Compound & Space group & System & Functional & Cell volume per atom [Å³ per atom] & experimental value \\
\hline
Ba3Sr2ZnO6 & C2 & - & DFT-HSE06 & 18.3 & - \\
C$_{2}$H$_{6}$N$_{10}$O$_{2}$ & P$\bar{1}$ & at 6 GPa & r2SCAN+D3(BJ) & 7.4 & C2H6N10O2 (P-1) at ambient pressure: volume = 8.77 Å³/atom (298 K, diffraction) \\
MgZn$_{7}$O$_{8}$ & Cm & +1.6% biaxial strain in the (100) plane & PET-OMAD-S+D3(BJ) (machine-learned potential) & 11.7 & - \\
Hf2ZrSn2Se10 & P-3m1 & +2% biaxial strain in the (0001) plane & r2SCAN+D3(BJ) & 26.4 & - \\